DFT results

* BaCa2N2 in P-3m1: derived from diffusion Monte Carlo on cohesion (with LDA's fixed nodes) and from the RPA on formation and cohesion (on r2SCAN's orbitals) shortfall of the RPA's cohesive energy 0.22 eV per atom
* antifluorite sodium sulfide in Fm-3m, cubic: r2SCAN+rVV10 volume 23 Å³/atom; vs experiment: volume 23.39 Å³/atom (diffraction)
* chalcopyrite AgInS2 in I-42d: HSE06 hybrid DFT Young's modulus in HSE06 46 GPa, shear modulus 17 GPa, bulk modulus 56 GPa, shear modulus of the softest plane and direction 9.7 GPa, share of the volume's shrinking that falls along the least compressible direction 33.0 %; vs experiment: bulk modulus 54.1 GPa (chalcopyrite)
* Rb2WBr6 in Fm-3m: r2SCAN meta-GGA shear modulus 4 GPa, Young's modulus 11 GPa
* SnHgAg2Te2S2 in C2, monoclinic: r2SCAN+rVV10 density 6.29 g/cm³, energy above competing phases 59 meV/atom, cohesive energy 2.92 eV/atom
* ThNi5 in P6/mmm, (30-31) surface: r2SCAN meta-GGA surface energy 2.1 J/m2
* barium trimolybdate (BaMo3O10) in P21/c, monoclinic: r2SCAN meta-GGA volume 14 Å³/atom
* tantalum trisulfide (TaS3) in C2/m, monoclinic: HSE06 hybrid DFT computed band gap 0.0 eV; vs experiment: TaS3 (orthorhombic, C2221): band gap 0.14 eV (Peierls (CDW) gap, low-temperature state below 215 K, resistivity vs temperature)
* LaSnF7 in P21/c: an optimally tuned hybrid with spin-orbit coupling computed band gap 10.9 eV
* RaSbO2Cl(130) in Cmcm, orthorhombic: r2SCAN+rVV10 ionization energy 4.8 eV
* Ba8P5H in I-4, tetragonal: HSE06 hybrid DFT computed band gap 1.9 eV
* Cu2CaSe2 in P-3m1, trigonal: r2SCAN meta-GGA energy of formation -1.0 eV/atom
* Cu2CaO4 in I41/a, tetragonal: HSE06 hybrid DFT computed least direct gap 2.31 eV
* VTi2O4 in Fdd2, orthorhombic: spin-polarised G0W0 from HSE06 margin from the conduction edge up to the lowest empty d level by G0W0 from HSE06 0.00 eV
* zinc telluride (ZnTe): r2SCAN meta-GGA shear modulus 25 GPa, Young's modulus 65 GPa; vs experiment: shear modulus 23 GPa (polycrystal, 298 K), Young's modulus 61.1 GPa
* TiZrCuS4 in Imma, orthorhombic: DFT (PBEsol) energy of formation -1.3 eV/atom